MgCN2 (space group R-3m, rhombohedral) by HSE06@PBE -> calculated minimum direct energy gap 5.864 eV
Na2CuAsS4 (space group I-42m, tetragonal) by HISS -> cell volume per atom 23 Å^3/atom
Pb7Sn3 (space group C2/m, monoclinic), (001) in-plane biaxial strain of -1% by DFT (PBEsol) -> DOS within ~0.2 eV of E_F 0.504 states/eV per atom, elastic strain energy 1.491 meV/atom, mean in-plane normal stress in the tension-positive convention -0.756 GPa
Fe7Ga (space group I4/mmm, tetragonal), (110) in-plane biaxial strain of +3% by r2SCAN meta-GGA -> magnetization M 2.3 μB/atom
HgHfF6 (space group R-3, rhombohedral) by DFT (PBEsol) -> bulk modulus B_0 5 GPa
Ba2AuInO4 (space group P4/mmm, tetragonal) by r2SCAN meta-GGA -> conduction-band effective mass 0.31 m_0
alpha-AuO2F6, 2 GPa by HSE06+D3(BJ) (remark: without LO-TO splitting) -> highest-frequency Γ mode without LO–TO splitting 2012 1/cm
MgLa2GeO6 (space group R-3), +3% uniaxial strain along [11-20], other dimensions held by r2SCAN meta-GGA -> elastic strain energy 9.386 meV/atom, applied uniaxial stress (σ > 0 for tension) 8.285 GPa
monoclinic Cu2SiS3 (space group Cc, monoclinic) by HSE06 hybrid DFT -> calculated band gap E_g 2.5 eV; vs measured: band gap 2.56 eV (powder)
BiSeBr (space group P6_3mc, hexagonal), (0001)-plane biaxial strain: +2.25%, cell clamped out of plane by DFT-LDA -> calculated band gap E_g 1.1 eV; vs measured: unstrained BiSeBr (Pnma): optical gap 1.5 eV (light polarised E parallel to c)
Sr4Al6O12Te (space group I-43m, cubic) by DFT (PBEsol) -> minimum optical phonon frequency ω_min at the Γ point (imaginary modes negative) 51.93 1/cm
In3As2S (space group P-3m1) by DFT (PBEsol) -> DOS within ~0.2 eV of E_F 0.273 states/eV per atom
RbK2Cu3As2 (space group R-3m, rhombohedral) by DFT-LDA (remark: doubtful) -> static dielectric constant ε_0 12
Cu3Au3As2 (space group Fmmm) by DFT-LDA -> hole effective mass (harmonic mean over directions) 0.439 m_0
ZrRu2Si (space group Fm-3m, cubic) by WC -> calculated band gap E_g 0.2 eV
Sc2GaSi2 (space group P4/mbm, tetragonal) by DFT (PBEsol) -> bulk modulus B_0 102 GPa